* Hg4MgTe5 (Imm2, #44): vdW-DF-cx volume 34.1 Å³ per atom
* O5Ta2 (Pmmn, #59): r2SCANh calculated smallest direct gap 4.173 eV; vs expt.: O5Ta2 (Amm2): band gap 4.0 eV (powder, diffuse reflectance)
* Bi2GeS2Te2 (I-4m2, #119): r2SCAN+rVV10 formation energy -0.09 eV per atom
* CoRu4 (P-3m1, #164): PET-OMat-S (machine-learned potential) volume 13.3 Å³ per atom
* MoS7TeW3, 2D form, +2.4% biaxial strain in its plane: Stillinger-Weber (force field) energy relative to the unstrained cell 13.72 meV/atom, mean in-plane stress, positive in tension 2.971 N/m
* PtSe2Te2Zr, 2D form: r²SCAN lattice constant a 3.866 Å, lattice constant b 6.469 Å, mean distance to the nearest neighbour 2.621 Å, height between the outermost atoms 3.418 Å
* alpha-AlLiO2, +0.5% biaxial strain in the (11-20) plane: rigid-ion Morse (force field) volume 8.0 Å³ per atom; vs expt.: unstrained AlLiO2 (P41212): volume 10.52 Å³/atom (diffraction)
* O6Pb2SnTi (Fm-3m, #225): SevenNet-l3i5 (machine-learned potential) formation energy -1.83 eV per atom